First-principles data

formula; symmetry; case; observed; functional; average volume per atom [Å³/atom]
zinc-blende ZnS; F-43m; at 7.5 GPa; ZnS (F-43m) at ambient pressure: volume 19.84 Å³/atom (diffraction); PBEsol; 17.7
PtS (platinum(II) sulfide); No. 131; uniaxially strained by +1% along [001]; unstrained PtS (P42/mmc): volume 18.36 Å³/atom (diffraction); PBE; 19.1
BN; F-43m; +0.5% biaxial strain in the (111) plane; unstrained BN (F-43m): volume 5.91 Å³/atom (diffraction); PW91; 6.0
Bi1 Cd1 K1; No. 129; -; -; LDA; 31.2
Pb (lead); No. 225; at 4 GPa; Pb (Fm-3m) at ambient pressure: volume 30.32 Å³/atom (diffraction); PBEsol; 28.0
rock-salt calcium selenide; No. 225; -; -; r2SCAN; 26.2
fcc Ir; Fm-3m; +2.4% uniaxial strain along [001]; unstrained Ir (Fm-3m): volume 14.15 Å³/atom (diffraction); r2SCAN; 14.4
tetragonal BaCu₂S₂; -; -; BaCu2S2 (Pnma): volume 19.67 Å³/atom (diffraction); r2SCAN; 19.1
loellingite iron diarsenide; -; at 10 GPa; FeAs2 (Pnnm) at ambient pressure: volume 15.19 Å³/atom (diffraction); PBEsol; 13.9
rock-salt TiN; Fm-3m; +2.4% uniaxial strain along [001]; unstrained TiN (Fm-3m): volume 9.51 Å³/atom (diffraction); PBE; 9.7
rock-salt scandium monosulfide; -; (111) biaxial strain, ε = +1%; unstrained ScS (Fm-3m): volume 17.23 Å³/atom (diffraction); r2SCAN; 17.8
In1 O7 Sc1 Si2; No. 5; -; -; PBEsol; 11.8
LuAuGe; P63mc; +3% biaxial strain in the (0001) plane; unstrained LuAuGe (P63mc): volume 19.68 Å³/atom (diffraction); r2SCAN; 20.7
C1 Hf1 W1; No. 156; -; -; PET-OMat-S (machine-learned potential); 14.1
GaAlP2; P3m1; -2% uniaxial strain along [0001]; -; PBEsol; 20.0
In1 N3 Sc2; No. 139; (001) biaxial strain, ε = +1.5%; -; PBEsol; 11.9
B1 scandium nitride; -; -; volume 10.94 Å³/atom (diffraction); MACE-MPA-0 (machine-learned potential); 11.5
vacancy-ordered double perovskite cesium tellurium iodide; -; -; -; PBE; 48.9
rock-salt scandium antimonide; -; (110) biaxial strain, ε = -0.5%; unstrained ScSb (Fm-3m): volume 25.05 Å³/atom (diffraction); PBE; 25.2
Mo1 Ti1; No. 65; -; -; PET-OMAD-S (machine-learned potential); 15.4
zinc-blende CdTe; F-43m; +0.5% biaxial strain in the (001) plane; unstrained CdTe (F-43m): volume 34.01 Å³/atom (diffraction); Stillinger-Weber (force field); 34.1
B4As3N; P-43m; -; -; PBEsol; 11.4
body-centered cubic sodium; -; (110) biaxial strain, ε = +0.5%; unstrained Na (Im-3m): volume 37.71 Å³/atom (5 K, diffraction); PET-MAD-S 1.6 (machine-learned potential); 37.8
In2 N3 Sc1; No. 164; -; -; PET-OMat-S (machine-learned potential); 12.5